Simulation summary

zinc-blende BeS (F-43m); DD-RSH-CAM; computed band gap 4.70 eV; vs experiment: band gap 5.5 eV
trigonal MoZn5 (P-3m1); r²SCAN; computed band gap 0.00 eV
monoclinic Ba2Y2ZrTiN6 (C2); HSEsol; computed band gap 2.42 eV
trigonal Sc3MgZr4VTc15 (P3m1); PBEsol; computed band gap 0.00 eV
orthorhombic TiGeO4 (Cmmm); HSE06; computed band gap 2.97 eV
monoclinic CaCdTaN3 (Cc); r2SCANh; computed band gap 3.00 eV
Ca6CBi2 (P-3m1); HSE06; computed band gap 0.11 eV
orthorhombic Ba3SnTe (Pnma); HSE06; computed band gap 0.70 eV
NaZnAsS4 (I-4), start: r²SCAN; GW (G0W0@r2SCAN); computed band gap 3.89 eV
IrPt (R-3m); r²SCAN; computed band gap 0.00 eV
orthorhombic SrPb2 (Pnma); HSE06 (remark: without spin-orbit coupling); computed band gap 0.00 eV
cubic BeCr2S4 (Fd-3m); HSE06; computed band gap 2.17 eV
triclinic Sn4SiTe5 (P1); HSE06; computed band gap 0.38 eV
tetragonal W4Si3O16 (P-4); r2SCAN+U; computed band gap 1.28 eV
monoclinic B4O3N2 (Cm); HSE06; computed band gap 5.68 eV
tetragonal Fe3Cu2Au3 (P4/mmm); r²SCAN; computed band gap 0.00 eV
ZnPd3O7 (R-3); HSE06; computed band gap 2.71 eV
rhombohedral SmBiO3 (R-3); HSE06 (remark: 4f levels left out); computed band gap 4.16 eV
tetragonal Y3O4I (P4/mmm); r²SCAN; computed band gap 2.23 eV
YCuTe2 (P3m1); DD-r2SCANH with spin-orbit coupling; computed band gap 1.12 eV; vs experiment: YCuTe2 (low-temperature trigonal, P-3m1): band gap 0.6 eV (ceramic)
monoclinic Hf4Ni4Ga2SbAs (Pm); r²SCAN; computed band gap 0.00 eV
tetragonal Zn2SnP2Te (I-4m2); DD-r2SCANH with spin-orbit coupling; computed band gap 1.15 eV
monoclinic BaYZrN3 (C2/c); HSEsol; computed band gap 2.43 eV
tetragonal Ti2Nb7Ag3Cd4 (P4/mmm); r²SCAN; computed band gap 0.00 eV